Computed values

Task: estimate the MACE-MPA-0 (machine-learned potential) result for Ni₃Sn in Pmmn.
Answer: volume 13 Å³ per atom
As measured, Ni3Sn (Fm-3m) has a volume of 13.37 Å³/atom (diffraction).